Simulation summary

| compound | symmetry | case | expt. | functional | remark | average volume per atom [Å3/atom] |
|---|---|---|---|---|---|---|
| monoclinic PbSnZnSe₃ (lead tin zinc selenide) | P2₁/m | - | - | SOGGA | - | 26.4 |
| tetragonal intermetallic Ag₂Ni₅ | I4/mmm | - | - | r2SCAN+rVV10 | - | 12.3 |
| orthorhombic Ba₂Tl₂O₅ (barium thallium oxide) | Ima2 | - | Ba2Tl2O5 (Pnma): volume 18.17 Å³/atom (diffraction) | MACE-MPA-0 (machine-learned potential) | - | 19.0 |
| orthorhombic Y₂TiN₃ (yttrium titanium nitride) | Cmmm | - | - | r2SCAN-L | - | 13.0 |
| monoclinic TeSe₃O₈ | Pm | +2% uniaxial strain along [010] | - | PET-OMAD-S+D3(BJ) (machine-learned potential) | - | 13.9 |
| cubic intermetallic NbNi₅ | F4̄3m | at 1.5 GPa | - | DFT (r2SCAN) | - | 11.5 |
| ZrTi3C2Se2 | P3m1 | - | - | DFT (r2SCAN) | - | 14.2 |
| orthorhombic intermetallic MnPt₂Al | Cmmm | - | - | rVV10 | not the ground state | 15.1 |
| cubic calcium hexaboride (CaB₆) | Pm3̄m | - | volume 10.21 Å³/atom (diffraction) | r2SCAN+D3(BJ) | - | 10.0 |
| Ca2Cu3As | R-3m | - | - | DFT (r2SCAN) | - | 17.8 |
| tetragonal CsNaOsO₄ (cesium sodium osmium oxide) | I4̄ | +2% uniaxial strain along [001] | - | hybrid DFT (HSE06) | - | 24.2 |
| rhombohedral Pb₄SnSe₂Te₃ | R3̄m | +0.75% biaxial strain in the (0001) plane | - | hybrid DFT (HSE06) | - | 32.1 |
| Pd3Co2In2 | C2/m | - | - | PET-OMat-S (machine-learned potential) | - | 15.6 |
| rhombohedral GaInO₃ (gallium indium oxide) | R3m | - | GaInO3 (P63/mmc): volume 11.42 Å³/atom (diffraction) | DFT-LDA | - | 11.7 |
| tetragonal Sr₂Pt₃ZnGe₄ (strontium platinum zinc germanide) | P4̄m2 | - | - | hybrid DFT (HSE06) | - | 19.8 |
| orthorhombic intermetallic PtCu₃ | Pmm2 | - | - | DFT (PBEsol) | - | 12.5 |
| monoclinic C₃H₃BrN₂O₃ | P2₁/m | - | - | SCAN+rVV10 | - | 11.3 |
| Mg2SnHgSe4 | C2/m | - | - | WC | - | 23.0 |
| chalcopyrite CuBS₂ | - | - | - | hybrid DFT (HSE06) | - | 14.1 |
| monoclinic Sr₂WTiO₆ (strontium tungsten titanium oxide) | C2/m | -2.4% uniaxial strain along [100] | - | hybrid DFT (HSE06) | - | 12.1 |
| hexagonal Nb₃AlN₂ (niobium aluminum nitride) | P6₃/mmc | -2% biaxial strain in the (0001) plane | - | SevenNet-0 (machine-learned potential) | - | 13.2 |
| orthorhombic MoSnS₄ (molybdenum tin sulfide) | Pmmn | - | - | r2SCAN+D3(BJ) | - | 20.5 |
| CrN | I4/mmm | -2% biaxial strain in the (110) plane | unstrained CrN (Fm-3m): volume 8.92 Å³/atom (diffraction) | PET-OMat-S (machine-learned potential) | - | 8.6 |
| trigonal In₄Ga₂P₅As | P3m1 | - | - | SevenNet-0+D3(BJ) (machine-learned potential) | - | 24.1 |
| tetragonal intermetallic NbMo₈ | I4/mmm | -1% biaxial strain in the (001) plane | - | DFT (PBEsol) | - | 15.3 |
| hexagonal Pt₂PbSi₂ (platinum lead silicide) | P6₃/mmc | - | - | DFT (PBEsol) | - | 18.4 |
| monoclinic SrV₃O₈ (strontium vanadium oxide) | P2₁/m | - | - | DFT (PBEsol) | - | 12.7 |
| rhombohedral Ta₃WB₃ (tantalum tungsten boride) | R3m | at 12 GPa | - | DFT (r2SCAN) | - | 12.3 |
| orthorhombic CaSnN₂ (calcium tin nitride) | Pmmn | - | - | DFT (PBEsol) | - | 15.2 |
| rhombohedral Mg₂BiSbO₆ | R3̄ | - | - | MACE-MPA-0 (machine-learned potential) | - | 13.0 |
| monoclinic intermetallic WMo₃ | P2/m | +1.5% uniaxial strain along [001] | - | PET-OMat-S (machine-learned potential) | - | 16.0 |
| trigonal Zr₄SSe₆Te | P3m1 | - | - | rVV10 | - | 26.3 |